r2SCAN, from the elastic constants run on chalcopyrite BeGeP2 finished: v_L (polycrystal) = 7.38 km s⁻¹, polycrystalline transverse sound velocity = 4.55 km s⁻¹, Θ_D (elastic) = 573 K
HSE06 hybrid DFT run on β-B2HfO5 finished: theoretical smallest direct band-gap energy E_g,dir = 6.44 eV, bandgap calculated with spin–orbit coupling (SOC) = 6.30 eV, ρ_calc = 6.87 g/cc, E_compound − E_competing phases = -19 meV atom⁻¹
r2SCAN, from the optical spectrum run on Ge6LiRh3 (P-3m1, #164) finished: conduction-electron plasma energy = 5.56 eV
PBE0 run on Ba5O21Si8 (C2/c, #15) finished: volume per atom = 15.8 A^3/atom [experiment: volume 15.52 Å³/atom (diffraction)]
r2SCAN meta-GGA run on In2NaS3 (P-3m1, #164) finished: theoretical electronic band gap = 0.00 eV
r2SCAN meta-GGA run on Mg3Nb2O8(010) surface (C2/m, #12) finished: ionisation energy = 6.57 eV
DD-RSH-CAM with spin-orbit coupling run on RhBO3 (R-3c) finished: theoretical difference between the lowest direct and fundamental band gaps (E_dir − E_g) in DD-RSH-CAM = 0.04 eV
HSE06 hybrid DFT run on Zn4GeAs2S3 (I-4m2) finished: theoretical electronic band gap = 1.28 eV
Boltzmann equation in PET-MAD, on a structure that the potential relaxed and DFT didn't run on LaNb3S6 (P6322, #182), temperature: 300 finished: direction-averaged lattice thermal conductivity at 300 K from the phonon BTE with a machine-learning interatomic potential = 6.04 W/m·K, κ_ph at 300 K along the most thermally conductive direction, from the BTE using a machine learning potential (MLP) = 6.94 W/m·K, min. principal κ_L (300 K, BTE, MLIP) = 4.25 W/m·K, ratio of κ_L along the most conductive direction to that along the least conductive at 300 K (Boltzmann transport, ML interatomic potential) = 1.63, Tr(κ_L)/3 of the isotope-pure crystal at 300 K from the phonon Boltzmann equation with an ML interatomic potential = 6.13 W/m·K, average phonon broadening relative to mode frequency at 300 K from the BTE with a machine-learning force field = 0.64 %
r2SCAN meta-GGA run on Al7GeRe4 (P3212, #153) (remark: the magnetic order is undecided) finished: magnetic moment per atom = 0.05 μ_B/atom
r2SCAN meta-GGA run on Al3Ta3Ti (P-6m2, #187) finished: modulus of elasticity in shear = 97 GPa, Young's modulus E = 243 GPa
r2SCAN+U run on CaNbO6VY (Pc, #7) finished: magnetic moment per atom = 0.00 μ_B/atom